Formula  Symmetry  System  Theory  Remark  Computed E$_{gap}$ [eV]  observed
PtMo$_3$B$_4$  No. 47  +1% uniaxial strain parallel to [100]  DFT (PBEsol)  -  0.00  -
Ta7TiAu4  I4mm  -  hybrid DFT (HSE06)  -  0.00  -
RbCl$_2$  No. 139  under biaxial strain of +3% in the (110) plane  hybrid DFT (HSE06)  -  4.32  -
tetragonal Cu$_2$BaS$_2$  -  +1.5% uniaxial strain parallel to [110]  DFT (PBEsol)  -  0.32  unstrained Cu2BaS2 (α, Pnma): band gap 2.3 eV
B$_4$NP$_2$As  No. 156  -  hybrid DFT (HSE06)  -  0.60  -
GdKSeS  No. 10  -  hybrid DFT (HSE06)  -  2.63  -
FeSr$_2$AsO$_6$  No. 87  antiferromagnetic order between adjacent (001) planes  GW (G0W0@r2SCAN)  doubtful: differences from other cells or methods may come from unequal k-meshes, smearings or other settings  2.83  -
α-Cu$_2$BaSe$_2$  -  under biaxial strain of +3% in the (001) plane, other dimensions fixed  evGW@r2SCAN  -  1.20  Cu2BaSe2 (Pnma): optical gap 1.8 eV (roughly, at room temperature, by optical transmission and diffuse reflectance, on a polycrystal)
Pb$_2$SiO$_4$ (dilead silicate)  No. 62  -  hybrid DFT (HSE06)  -  4.34  -
ordered Ga$_{0.125}$Al$_{0.875}$As  No. 25  -  B1WC  -  2.13  -
HfAgScS$_4$  No. 74  -  hybrid DFT (HSE06)  -  1.55  -
C$_{30}$H$_{10}$F$_6$N$_2$O$_4$S$_2$  No. 14  external pressure of 2 GPa  r2SCAN+D3(BJ)  -  0.72  -
Ta$_2$FeBa$_3$O$_9$  No. 164  under biaxial strain of +1.5% in the (0001) plane  hybrid DFT (HSE06)  -  2.09  -
L10 AuCu  P4/mmm  +0.8% uniaxial strain along [110]  DFT (PBEsol)  -  0.00  -
ordered CoAl$_{0.5}$In$_{0.5}$  No. 164  in the Rh$_2$AlIn lattice  DFT (r2SCAN)  -  0.00  -
WCu8  I4/mmm  -  r2SCAN+rVV10  -  0.00  -